DFT results

Within r2SCAN+rVV10, a (20-1) slab of In3AsSe2S (Cm) is found to have a surface energy σ of 0.5 J/m².

Mg2Ge3O8 (C2/m) was studied in DFT (r2SCAN), where its ε_elec from r2SCAN equals 3.30.

Within hybrid DFT (HSE06), Cd3ZnSe4 (I-42m) is found to have a calculated VBM–CBM gap of 1.7 eV.

Within r2SCAN+rVV10, RhPSe (P2_13) is found to have a modulus of elasticity in shear of 106 GPa and a Young's modulus of 263 GPa.

Within DFT (r2SCAN), D019 Fe3Ge (P6_3/mmc) is found to have a B0 of 143 GPa.

Ti3VC4 (Cmmm) was studied in DFT (r2SCAN), where its minimum over directions of the r2SCAN phonon-limited resistivity ρ at 300 K equals 21.63 μΩ·cm, its r2SCAN electrical resistivity anisotropy ratio (max/min) equals 1.29, its Ziman resistivity ρe-ph at T = 77 K (r²SCAN) equals 1.81 μΩ·cm, its phonon-limited (1/ρ)(dρ/dT) at T = 300 K from r2SCAN equals 0.469 % per K, its τ_Drude (300 K, r2SCAN) equals 9.1 fs and its r2SCAN plasma frequency equals 4.65 eV.

Within DFT (r2SCAN), Ag2CdGeTe2Se2 (C2) is found to have a mass density of 5.79 g/cm³, a formation energy ΔEcp relative to the most competing phases of 22 meV atom⁻¹ and a cohesive energy (E_coh) of 2.82 eV per atom.

Within r2SCAN+rVV10, Ag3SbTe4 (C2/m) is found to have a calculated VBM–CBM gap of 0.0 eV.

molybdenum monophosphide (Pnma) was studied in DFT (r2SCAN), where its mass density equals 7.25 g/cm³, its formation energy ΔEcp relative to the most competing phases equals 99 meV atom⁻¹, its cohesive energy (E_coh) equals 5.11 eV per atom and its density of states at the Fermi energy equals 0.47 per eV per atom. As measured, MoP (P-6m2) has a density of 7.271 g/cm³ (X-ray).

Within DFT (r2SCAN), a (311) slab of Co7ZnN2 (Fm-3m) is found to have a surface energy σ of 2.1 J/m².

Within DFT (r2SCAN), SrAu2Ga2 (P4/nmm) is found to have a B0 of 77 GPa.

HoFe2B2 (I4/mmm) was studied in DFT (r2SCAN), where its atomic volume equals 12 A^3/atom.

Within DFT (r2SCAN), Ta3C2 (R-3m) is found to have a mass density of 14.81 g/cm³, a formation energy ΔEcp relative to the most competing phases of 3 meV atom⁻¹, a cohesive energy (E_coh) of 8.53 eV per atom and a density of states at the Fermi energy of 0.24 per eV per atom.

SrLa2Te4 (I-42d) was studied in r2SCAN+rVV10, where its B0 equals 48 GPa.

Within hybrid DFT (HSE06), Hg2GeTe4 (I-4) is found to have a calculated Eg^dir of 0.80 eV. Measurements on it find a band gap of 0.4 eV (polycrystal, Goldsmid-Sharp estimate from the measured Seebeck maximum).

Within r2SCAN+rVV10, K3GdI6 (C2) is found to have a formation energy of -1.6 eV per atom.